DFT results

Task: estimate the HSEsol result for Lu1 O7 Sc1 Si2 [C2].
Answer: calculated energy band gap 6.65 eV

Q: What does revPBE give for Lu1 O3 Sc1 [P3m1]?
A: The cell volume per atom is 12.5 Å³ per atom.

Q: What does rev-vdW-DF2 give for C3 Ge3 Si4 Sn2 [P3m1]?
A: The lattice constant a is 3.138 Å, the unit-cell parameter c is 23.48 Å, the density is 5.009 g/cm^3, the average nearest-neighbor distance ⟨dNN⟩ is 2.182 Å, the minimum first-shell coordination distance d_min of C is 1.870 Å and the d_max from C to its first coordination shell is 1.926 Å.

Task: estimate the MACE-MPA-0 (machine-learned potential) result for Cr1 Cu1 Se4 Ti1 [Ima2] (remark: doubtful).
Answer: Voigt–Reuss–Hill shear modulus 24.43 GPa, polycrystalline Young's modulus (Hill) 65.37 GPa, Voigt-Reuss-Hill Poisson ratio ν_VRH 0.338, isotropic aggregate VP 4.268 km s⁻¹, transverse sound velocity vt of the polycrystalline aggregate 2.111 km s⁻¹ and Debye temperature from elastic constants 256.8 K

Task: estimate the GGA-PBE result for K2PtCl6-type rubidium hafnium chloride.
Answer: Voigt-Reuss-Hill Poisson ratio ν_VRH 0.282, isotropic aggregate VP 2.248 km s⁻¹, transverse sound velocity vt of the polycrystalline aggregate 1.238 km s⁻¹ and Debye temperature from elastic constants 130.3 K

Q: What does PET-OMat-S (machine-learned potential) give for Al4 As4 In3 P3 [R3m]?
A: The lowest optical phonon frequency at Γ (imaginary shown as negative) is 31.78 1/cm.

Task: estimate the RPBE result for Al5 Cu1 Ni1 Pt2 [P3m1] (at 4.5 GPa).
Answer: cell volume per atom 16.5 Å³ per atom

Task: estimate the PBE+D3(BJ) result for gamma-copper iodide.
Answer: cell volume per atom 27.0 Å³ per atom
As measured, CuI (F-43m) has a volume of 27.74 Å³/atom (diffraction).

Task: estimate the GGA-PBE result for Pb2HfNbO6 [R3m] (at 9 GPa).
Answer: density 9.742 g/cm^3, average nearest-neighbor distance ⟨dNN⟩ 2.176 Å and shortest Pb–X distance (X any atom) 2.854 Å

Task: estimate the GGA-PBEsol result for ordered Mg0.25Zn0.75O [P3m1] (+2.4% biaxial strain in the (0001) plane, other dimensions held).
Answer: electron effective mass m* 0.18 m_e

Q: What does GGA-PBE give for ordered W0.75Mo0.25O3 [Pmm2] (+1.6% biaxial strain in the (001) plane, other dimensions held)?
A: The calculated energy band gap is 0.24 eV.

Q: What does GGA-PBEsol give for N2 Nb1 V1 [P-6m2]?
A: The E_form is -1.32 eV per atom.

Q: What does SevenNet-l3i5+D3(BJ) (machine-learned potential) give for Ca1 Hf2 O6 Sr1 [P4/mmm]?
A: The E_form is -3.39 eV per atom.

Q: What does GFN1-xTB (tight binding) give for Cd1 Ga4 O8 Zn1 [F-43m] (+3% uniaxial strain along [001])?
A: The elastic strain energy is 1.718 meV per atom and the uniaxial stress σ (positive in tension) is 1.576 GPa.

Task: estimate the GGA-PBEsol result for Co3 Pd2 Ru1 Si3 [Amm2].
Answer: calculated energy band gap 0.00 eV

Q: What does GGA-PBEsol give for ordered Hf0.25Zr0.75O2 [C2/c]?
A: The E_form is -3.55 eV per atom.

Q: What does HSE give for rhombohedral BiAlO3 [R3c] (at 10 GPa)?
A: The calculated direct band gap is 3.925 eV.

Q: What does GGA-PBE give for O10 P4 Sb1 Ta1 [Pc] (-0.5% biaxial strain in the (010) plane)?
A: The cell volume per atom is 15.3 Å³ per atom.

Q: What does GGA-PBEsol give for BST50 [Cm] (-0.5% uniaxial strain along [010])?
A: The lattice constant a is 7.967 Å, the unit-cell parameter b is 7.815 Å, the unit-cell parameter c is 3.940 Å, the density is 5.641 g/cm^3, the average nearest-neighbor distance ⟨dNN⟩ is 2.060 Å and the minimum first-shell coordination distance d_min of Ti is 1.864 Å.

Q: What does GGA-PBE give for Mg1 Se7 Zn6 [R3m] (-0.8% biaxial strain in the (0001) plane)?
A: The electron effective mass m* is 0.10 m_e.

Task: estimate the Tersoff (force field) result for ordered Si0.375Ge0.625 [P-43m] (+1% biaxial strain in the (001) plane).
Answer: cell volume per atom 21.9 Å³ per atom

Task: estimate the HSE06@PBE result for As1 I2 Na1 Sr2 [P-6m2].
Answer: calculated direct band gap 1.563 eV

Task: estimate the WC result for rock-salt germanium selenide [Fm-3m].
Answer: E_form -0.25 eV per atom
Measurements on GeSe (Pnma) find a formation enthalpy of -0.261 eV/atom (298.15 K, fluorine combustion calorimetry).

Q: What does PBE+D3 give for ordered Mg0.5Zn0.5O [P4/mmm] (-3% uniaxial strain along [100])?
A: The calculated energy band gap is 1.57 eV.
In the lab, Mg0.5Zn0.5O (alloy) shows a band gap of 4.5 eV (film).